Calculated properties

Tl3SbS3 in R3m, rhombohedral, uniaxially strained by +2.25% along [11-20], zero transverse strain; r2SCAN; static dielectric constant: 20
LaNiAl2 in Cmmm, orthorhombic, (001) in-plane biaxial strain of +1.5%, no out-of-plane cell relaxation; vdW-DF-cx; calculated band gap: 0.0 eV
cesium sulfide in P63/mmc, hexagonal; PBE+D3; volume: 40 Å³/atom; vs measured: Cs2S (Pnma): volume = 39.93 Å³/atom (diffraction)
Cr2HfCN2 in P3m1; PBE; density of states within about 0.4 eV of the Fermi level: 0.594 states/eV per atom; spin polarisation near the Fermi level: 48.51 %; largest spin moment on one atom: 2.533 μB
RuNbN2 in P3m1, trigonal, at p = 6 GPa; r2SCAN; density of states within about 0.2 eV of the Fermi level: 0.369 states/eV per atom; mean Fermi velocity: 5.679 10⁵ m/s
MgCdTe2 in P-4m2, tetragonal, uniaxial [001] strain of +2.4%; PBE0@PBE; calculated smallest direct gap: 2.897 eV
AuAg3 in Cmmm, orthorhombic; revPBE; density of states within about 0.2 eV of the Fermi level: 0.296 states/eV per atom; mean Fermi velocity: 12.27 10⁵ m/s
LaVO2S in P4/mmm, tetragonal; WC (remark: not the ground state); density of states within about 0.2 eV of the Fermi level: 0.538 states/eV per atom; spin polarisation near the Fermi level: 49.61 %; largest spin moment on one atom: 1.320 μB
ZrMoN2 in P-6m2, hexagonal, (0001) biaxial strain, ε = -0.75%; PET-MAD-S 1.6 (machine-learned potential); volume: 11 Å³/atom
Be2ZnCd3O6 in P1; PBEsol; formation energy: -1.6 eV/atom
TiSi2O6 in C2, monoclinic, uniaxial [010] strain of -1%; r2SCAN; volume: 14 Å³/atom
Sr3FeN3 in P63/m, hexagonal; PW91 (remark: not the ground state); density of states within about 0.4 eV of the Fermi level: 0.298 states/eV per atom; spin polarisation near the Fermi level: 5.19 %; largest spin moment on one atom: 1.496 μB
Co3Cu2 in P3m1, trigonal, (0001) biaxial strain, ε = +1%; PBE; density of states within about 0.2 eV of the Fermi level: 0.840 states/eV per atom; spin polarisation near the Fermi level: -60.16 %; largest spin moment on one atom: 1.641 μB; energy relative to the unstrained cell: 2.583 meV/atom; mean in-plane stress, positive in tension: 3.599 GPa
hexagonal sodium antimonide in P63/mmc, hexagonal; PBEsol; volume: 29 Å³/atom; vs measured: volume = 29.48 Å³/atom (diffraction)
LaAu in Pm-3m, cubic; PBEsol; bulk modulus: 76 GPa
silica in Cc, monoclinic, at p = 6 GPa; HSE06@PBE; calculated smallest direct gap: 7.883 eV; vs measured: SiO2 (P42/mnm) at ambient pressure: optical gap = 8.75 eV (single crystal, 290 K, optical absorption threshold)
GeCSi6 in Cm, monoclinic, (100) biaxial strain, ε = -3.6%; optB88-vdW; volume: 18 Å³/atom
NaBaSnBiO6 in F-43m, cubic; revPBE (remark: doubtful: it includes the strain energy of another functional's geometry); formation energy: -1.4 eV/atom
CsSr2AsI2 in P-6m2, hexagonal; PET-MAD-S 1.6 (machine-learned potential); formation energy: -1.7 eV/atom
YInGaN3 in C2/m, monoclinic, at p = 12 GPa; PBE; mean electron effective mass: 0.15 m_e
PbSi3C4 in P3m1, +0.75% uniaxial strain along [11-20]; GLLB-SC; calculated smallest direct gap: 1.341 eV
Pb in Fm-3m; LDA; volume: 29 Å³/atom; vs measured: volume = 30.33 Å³/atom (diffraction)
IrCoGe2 in P21, monoclinic; PBE (remark: without LO-TO splitting); highest zone-center phonon frequency: 285 cm-1
Ti2SiGe3 in Pc; MACE-MPA-0 (machine-learned potential); formation energy: -0.4 eV/atom